DFT results

| Compound | Symmetry | Case | experimental value | Theory | Calculated band gap Eg [eV] |
|---|---|---|---|---|---|
| CdGa2O4 | R3m | +1.5% shear strain between [1-100] and [0001] | unstrained CdGa2O4 (Fd-3m): band gap 3.5 eV (powder, diffuse reflectance) | HSE06@PBE | 2.99 |
| PtSnS4 | P2/m | under biaxial strain of -2.25% in the (001) plane | - | HSE06@PBE | 1.10 |
| LiNiOS | R3m | at 16 GPa | - | DFT (PBEsol) | 0.00 |
| Ni2Pd2SiGe3 | Pm | uniaxially strained by +3% along [100], zero transverse strain | - | AM05 | 0.00 |